DFT results

- tetragonal InGaScN$_3$ (I4mm): DFT-PBE theoretical electronic band gap 0.3 eV
- hP12-WB2 (P63/mmc), -1.6% biaxial strain in the (10-10) plane: DFT-PBE theoretical electronic band gap 0.0 eV [observed: unstrained WB2 (P63/mmc): band gap 0 eV (metallic, no gap)]
- orthorhombic Nb$_2$Ru$_4$CuAl$_3$ (Amm2): DFT-PBEsol theoretical electronic band gap 0.0 eV
- orthorhombic Be$_2$ZnCl$_6$ (C222): HSE06@PBE theoretical electronic band gap 6.3 eV
- BiAsSe2 (P3m1): r2SCAN+rVV10 theoretical electronic band gap 0.0 eV
- monoclinic ScSb$_3$Se$_3$Te$_3$ (Cm): PBE+D3(BJ) theoretical electronic band gap 0.5 eV
- BiSbTe3, sheet, +1.6% biaxial strain in its plane: HSE06@PBE theoretical electronic band gap 1.1 eV
- Mg10Al3Cd (Cm): DFT-PBE theoretical electronic band gap 0.0 eV
- trigonal HfZrS$_2$Se$_2$ (P$\bar{3}$m1), biaxial ε$_∥$ = -1%, (0001) plane: DFT-r2SCAN theoretical electronic band gap 0.2 eV
- Ta6HfC7 (Immm): DFT-PBEsol theoretical electronic band gap 0.0 eV
- CaPdF6 (R-3): DFT-PBEsol theoretical electronic band gap 2.1 eV
- In3AlAs4 (P3m1), on the lattice of In3AlSb4: PW91 theoretical electronic band gap 0.0 eV
- trigonal LiCdCoF$_6$ (P$\bar{3}$1c), FM ordering: rSCAN theoretical electronic band gap 0.0 eV
- TaWTe4, sheet, -1.5% biaxial strain in its plane: DFT-PBEsol theoretical electronic band gap 0.0 eV
- ZrMo2O8 (C2/c): HSE06@PBE theoretical electronic band gap 4.6 eV
- In$_2$TeSe, free-standing 2D crystal, biaxially strained in plane by +3%: DFT (LDA) theoretical electronic band gap 0.9 eV
- rhombohedral HfGe$_4$SiN$_8$ (R3m), biaxial ε$_∥$ = -1.6%, (10$\bar{1}$0) plane: DFT-PBEsol theoretical electronic band gap 2.0 eV
- monoclinic Al$_2$S$_3$ (Cc), with the lattice vectors of Ga$_2$S$_3$: GW (G₀W₀@PBE) theoretical electronic band gap 4.3 eV [observed: unstrained Al2S3 (P61): band gap 4.1 eV]
- orthorhombic InAsO$_4$ (Cmmm): DFT-PBEsol theoretical electronic band gap 0.0 eV
- PbSe, free-standing 2D crystal, uniaxial strain of +0.5% in the sheet plane, transverse to the shortest primitive vector: DFT-HSE06 theoretical electronic band gap 1.6 eV
- trigonal Zr$_3$Mo$_3$C$_2$N$_4$ (P3m1): DFT-r2SCAN theoretical electronic band gap 0.0 eV
- ZrVSiGe (Pmm2): TPSS theoretical electronic band gap 0.0 eV
- rhombohedral BiSb$_3$Zr$_4$O$_{14}$ (R$\bar{3}$m): HSE06@PBE theoretical electronic band gap 3.2 eV
- tetragonal TaVS$_5$ (I4mm), at 1.5 gigapascals: DFT-PBE theoretical electronic band gap 0.0 eV
- trigonal InB$_2$AlN$_4$ (P3m1): HSE06@PBE theoretical electronic band gap 1.8 eV
- cubic ZrSiO$_4$ (F$\bar{4}$3m): GW (G₀W₀@PBEsol) theoretical electronic band gap 7.1 eV [observed: ZrSiO4 (body-centred tetragonal, I41/amd): band gap 6.5 eV (approximate)]
- ilmenite-type MnNiO$_3$ (R$\bar{3}$), biaxial ε$_∥$ = -0.8%, (0001) plane: PBE+rVV10L+U theoretical electronic band gap 2.0 eV [observed: MnNiO3 (rhombohedral, R-3): band gap 2.2 eV (nanostructure, UV-visible absorption)]
- orthorhombic ZrSi$_2$ (Cmcm): DFT (LDA) theoretical electronic band gap 0.0 eV [observed: band gap 0 eV (metallic, no gap)]
- defect chalcopyrite ZnIn$_2$Se$_4$, (001) biaxial strain, ε$_∥$ = +2.25%, ε$_⊥$ = 0: DFT-HSE06 theoretical electronic band gap 1.9 eV [observed: unstrained ZnIn2Se4 (defect chalcopyrite, I-4): band gap 1.82 eV (298 K)]
- MoAg (Cmmm): DFT (LDA) theoretical electronic band gap 0.0 eV
- monoclinic In$_2$GaAlSb$_4$ (Pm), (100) biaxial strain, ε$_∥$ = +1.6%, ε$_⊥$ = 0: DFT (LDA) theoretical electronic band gap 0.0 eV
- monoclinic YGaAl$_6$N$_8$ (Pm): HSE06@PBE theoretical electronic band gap 4.1 eV